## chromium antimonide (CrSb₂) (Pnnm)
PBE+D3 results
remark: D3 may have made this false
atomic volume: 22 Å³ per atom
lab value: volume 22.59 Å³/atom (diffraction)

## CdGeP₂ chalcopyrite
revPBE results
atomic volume: 24 Å³ per atom
lab value: volume 22.15 Å³/atom (diffraction)

## chromium fluoride (CrF₃) (R3̄c)
SCAN results
atomic volume: 12 Å³ per atom

## cobalt boride (CoB) (Pnma)
r2SCAN results
atomic volume: 8 Å³ per atom
lab value: volume 7.86 Å³/atom (diffraction)

## ZrI3 (Pmmn)
PBEsol results
atomic volume: 37 Å³ per atom
lab value: ZrI3 (P63/mcm): volume 37.78 Å³/atom (diffraction)

## ThSi2 (P6/mmm)
PBEsol results
atomic volume: 20 Å³ per atom
lab value: volume 19.35 Å³/atom (diffraction)

## calomel (HgCl)
vdW-DF-cx results
atomic volume: 27 Å³ per atom
lab value: volume 27.35 Å³/atom (diffraction)

## Th3P4-type La₃Te₄
AM05 results
atomic volume: 31 Å³ per atom
lab value: volume 31.88 Å³/atom (diffraction)

## ZnTe (F-43m)
HSE06+D3 results
atomic volume: 28 Å³ per atom
lab value: volume 28.08 Å³/atom (diffraction)

## pyrochlore Zr₂La₂O₇
PBE0 results
atomic volume: 14 Å³ per atom
lab value: volume 14.35 Å³/atom (diffraction)

## Cs₃Sb₂Br₉ (P3̄m1)
LDA results
atomic volume: 34 Å³ per atom
lab value: volume 37.80 Å³/atom (diffraction)

## zinc-blende GaAs (F-43m)
r²SCANh results
atomic volume: 23 Å³ per atom
lab value: volume 22.59 Å³/atom (diffraction)